## SrZnTe2 [I4/mcm]
DFT (r2SCAN) results
average volume per atom: 29.4 Å³/atom

## Mn3GeC [Pm-3m], nonmagnetic calculation
DFT (r2SCAN) results
average volume per atom: 10.5 Å³/atom
lab value: Mn3GeC (I4/mcm): volume 11.68 Å³/atom (diffraction)